First-principles data

LuZrCl$_{7}$ [P$\bar{1}$]; PBE; formation enthalpy -2.02 eV per atom
BaMnN3 [Pbcm]; r²SCAN; ρ 4.95 g/cm³; energy above the convex hull of competing phases 228 meV/atom; crystal binding energy relative to isolated atoms 4.35 eV per atom
RbKCaBr4 [Imma]; r²SCAN; ρ 2.80 g/cm³; energy above the convex hull of competing phases 51 meV/atom; crystal binding energy relative to isolated atoms 3.39 eV per atom
Cs$_{2}$ScBr$_{5}$ [P4/mmm]; r²SCAN+rVV10; formation enthalpy -2.04 eV per atom
GeReF$_{8}$ [Amm2]; r²SCAN+rVV10; ρ 5.70 g/cm³; crystal binding energy relative to isolated atoms 4.25 eV per atom
Zn$_{2}$(BO$_{3}$)(OH) [P2$_{1}$]; r²SCAN; formation enthalpy -1.84 eV per atom [observed: formation enthalpy -3030 kJ/mol for Zn4B2H2O8 (powder, solution calorimetry in hydrochloric acid)]
SrSiO$_{3}$ [Cm]; r²SCAN; volume 14.8 Å³ per atom [observed: SrSiO3 (C2/c): volume 14.92 Å³/atom (293 K, diffraction)]
Li$_{2}$CaMgF$_{6}$ [P2$_{1}$]; r²SCAN; shear elastic modulus 32 GPa; E-modulus 84 GPa
BaWO4 [P6222]; r²SCAN; formation enthalpy -2.80 eV per atom [observed: BaWO4 (I41/a): formation enthalpy -407 kcal/mol (298 K)]
TlNbOBr$_{4}$ [C2]; vdW-DF3-opt2; computed smallest valence-to-conduction band separation at the same k-point 1.31 eV
SrMoO$_{4}$ [I4$_{1}$/amd]; PBE; formation enthalpy -2.57 eV per atom [observed: SrMoO4 (I41/a): formation enthalpy -370 kcal/mol (298 K)]
TiIrO$_{4}$ [Pmmm]; r²SCAN; volume 10.6 Å³ per atom
CsCuSe [R$\bar{3}$c]; r²SCAN+rVV10; ρ 4.35 g/cm³; crystal binding energy relative to isolated atoms 3.27 eV per atom
KVBr3 [P63/mmc]; r²SCAN+U+rVV10; ρ 3.79 g/cm³; energy above the convex hull of competing phases 19 meV/atom
NaTmTe$_{2}$ [R$\bar{3}$m]; r²SCAN (remark: 4f levels left out); computed electronic band gap 1.59 eV
V$_{2}$O$_{3}$F [Cc]; r²SCAN+U+rVV10; ρ 4.55 g/cm³; energy above the convex hull of competing phases 3 meV/atom; density of states at the Fermi level 0.05 per eV per atom [observed: V2O3F (rutile, P42/mnm): density 4.57 g/cm³ (X-ray density, X-ray cell)]